Calculated properties

Zr4NbC3N2 [No. 166]; SevenNet-0 (machine-learned potential); arithmetic mean of the Voigt and Reuss shear moduli 125.0 GPa; Hill-averaged Young's modulus 323.2 GPa; stiffness matrix element C11 416.0 GPa; stiffness matrix element C12 168.7 GPa; stiffness matrix element C13 189.1 GPa; stiffness matrix element C33 410.4 GPa
Cu5Sn4 [I4/mmm]; DFT-PBEsol; atomic volume 17.3 Å^3/atom
CaIrInSn [No. 36], under 2 GPa pressure; PET-MAD-S 1.6 (machine-learned potential); atomic volume 21.8 Å^3/atom
LuMgSn2 [No. 129]; PET-OMAD-S (machine-learned potential) (remark: without LO-TO splitting); highest Γ-point phonon frequency 264 1/cm
S [No. 63], under 4.5 GPa pressure; HSE06+D3; calculated smallest direct gap 1.552 eV
Ni2Ge [No. 189]; DFT (LDA); heat of formation -0.36 eV/atom; vs experiment: Ni2Ge (Pnma): formation enthalpy = -111 kJ/mol
ordered YAl0.5In0.5N2 [No. 65]; PET-OMAD-S (machine-learned potential); atomic volume 12.7 Å^3/atom
Li8WSe3O16 [P2]; DFT-PBEsol; median ħω of optical transitions 8.694 eV
ordered CsRbTe0.5Se0.5 [No. 39]; r2SCAN50 (remark: doubtful: it includes the strain energy of another functional's geometry); configurational energy (Imma ordering taken as zero) 0.259 meV atom⁻¹
Na5H4F [R-3m]; vdW-DF; atomic volume 14.2 Å^3/atom
TiNb2Ge2 [No. 127], in the TiNb2Si2 lattice; DFT-PBEsol; mean density of states in a window of roughly ±0.2 eV centred on EF 0.316 states/eV per atom
RhCo2Pt2 [C2/m]; MACE-MPA-0 (machine-learned potential); lowest ω_opt(Γ) (< 0 if imaginary) 118.9 1/cm
Pb3ZrTiRuO9 [No. 38], (100) plane strained biaxially by -1.2%; MACE-MPA-0 (machine-learned potential); strain energy Es 2.232 meV atom⁻¹; direction-averaged in-plane stress σip (positive for tension) -2.267 GPa
LiNbF6 [R-3]; DFT-PBEsol; atomic volume 14.8 Å^3/atom
CdHfF6 [Fm-3m]; DFT-PBEsol; median ħω of optical transitions 11.62 eV
Ir2NbVO8 [No. 47]; BLYP; net spin moment 0.06 μB per atom
ordered TiS0.5Se1.25Te0.25 [No. 156]; PBEsol+DMFT; largest screened d-shell local moment in the paramagnetic phase 0.087 Bohr magnetons; max. instantaneous d moment 1.531 Bohr magnetons; quasi-particle mass in units of the bare band mass 1.120
ordered Mg0.5Zn0.375Cd0.125Te [No. 5]; DFT-HSE06; a 8.997 Å; lattice parameter b 12.68 Å; c 8.997 Å; density 4.617 g cm⁻³; average distance from each atom to its closest neighbor 2.708 Å; cell angle beta (conventional cell) 90.00 °
OsCoSn4 [No. 97]; PBEsol+DMFT; largest screened d-shell local moment in the paramagnetic phase 0.286 Bohr magnetons; max. instantaneous d moment 1.401 Bohr magnetons; quasi-particle mass in units of the bare band mass 1.261
ordered LaCuAl0.5Ga2.5 [No. 38], uniaxially strained by -2.4% along [001]; r2SCAN+D3(BJ)-ATM; atomic volume 18.8 Å^3/atom
Co [Fm-3m], -2% uniaxial strain along [001]; PBEsol+SOC; mean density of states in a window of roughly ±0.2 eV centred on EF 1.159 states/eV per atom; highest spin magnetic moment among all atomic sites 1.625 Bohr magnetons; largest orbital moment magnitude on any atom 0.067 Bohr magnetons; vs experiment: Co (cubic close-packed (fcc), nanocrystalline, Fm-3m): ordered moment = 1.8 μB (film, 21.6 nm, for Co, 300 K, SQUID magnetometry)
LaYbH2O4 [No. 6], (100) plane strained biaxially by -2.4%; DFT-HSE06; a 4.404 Å; lattice parameter b 3.630 Å; c 5.999 Å; density 6.869 g cm⁻³; average distance from each atom to its closest neighbor 1.614 Å; shortest bond length from Yb to its first coordination sphere 2.214 Å
Ba2CdSeO6 [No. 225]; PBEsol+D3(BJ); heat of formation -1.90 eV/atom
Ir5Ge [C2/m]; PET-MAD-S 1.6 (machine-learned potential); heat of formation 0.07 eV/atom
BaTl2Se2O8 [No. 166]; SOGGA; calculated electronic band gap 3.15 eV
K2AlF6 [P-3m1], at 15 GPa; DFT (LDA); atomic volume 10.3 Å^3/atom
RuCu3Al3 [R3m], +2% uniaxial strain along [11-20]; PET-MAD-S 1.6 (machine-learned potential); strain energy Es 1.791 meV atom⁻¹; σ (uniaxial, tension positive) 2.066 GPa
SmS2 [No. 57]; rVV10; mean density of states in a window of roughly ±0.4 eV centred on EF 1.698 states/eV per atom; spin polarization near the Fermi level 88.06 %; highest spin magnetic moment among all atomic sites 5.151 Bohr magnetons; energy difference ΔE with respect to the P21/c phase 113.0 meV atom⁻¹
In2AgP [No. 63]; DFT-PBEsol; mean density of states in a window of roughly ±0.2 eV centred on EF 0.416 states/eV per atom
NaO2Br [No. 15], in the NaO2Cl lattice; DFT-PBEsol; mh* (harmonic average over directions) 3.039 m_0; arithmetic mean of the Voigt and Reuss shear moduli 14.70 GPa; Hill-averaged Young's modulus 38.29 GPa; polycrystalline Poisson's ratio ν (Hill average) 0.303; longitudinal acoustic velocity (polycrystalline average) 3.721 km/s
Hg3PI3 [No. 6], in the Hg3AsI3 lattice; DFT-PBEsol; transverse acoustic velocity vT in polycrystalline form 0.983 km/s; Debye temperature from elastic wave velocities 98.44 K
Na2FeBr4 [No. 65], spin spiral with a rotation angle of 120°; BLYP; highest spin magnetic moment among all atomic sites 3.441 Bohr magnetons